TPSS predicts that GaAs has a volume of 23.3 Å³/atom. Experimentally, it has a volume of 22.59 Å³/atom (diffraction).

PBE+U gives VPbNaO₄ (Pnma) a volume of 16.1 Å³/atom.

PBE+D3(BJ) predicts that Hg₃CdI₈ (P4̄2m) has a volume of 40.2 Å³/atom.

PBEsol predicts that VKO₂S (P4mm) has a volume of 16.7 Å³/atom.

SevenNet-l3i5 (machine-learned potential) gives Cu (Cmcm) a volume of 12.4 Å³/atom. Experimentally, Cu (Fm-3m) has a volume of 11.79 Å³/atom (293 K, diffraction).

EAM (force field) predicts that Al₅Ni₄Co (P4/mmm) (-1% strain applied along the [100] axis) has a volume of 11.4 Å³/atom.

PBE predicts that In3Al2As5 (Cm) has a volume of 27.0 Å³/atom.

LDA predicts that Mo₃NbS₈ (P6̄m2) (+0.75% strain applied along the [0001] axis) has a volume of 17.2 Å³/atom.

LDA gives Ge₂Ga₂Te₅ (R3m) a volume of 26.0 Å³/atom.

PBEsol gives Ir₆ScBaSi₄ (P6/mmm) a volume of 16.4 Å³/atom.

GFN1-xTB (tight binding) gives β-Si₃N₄ (P6₃/m) (pressurized to 2 GPa) a volume of 11.2 Å³/atom. Measurements on Si3N4 (P63/m) at ambient pressure find a volume of 10.39 Å³/atom (200 K, diffraction).

r2SCAN predicts that IrTi₃Si₄ (Pm) (+1% (001) biaxial strain) has a volume of 14.5 Å³/atom.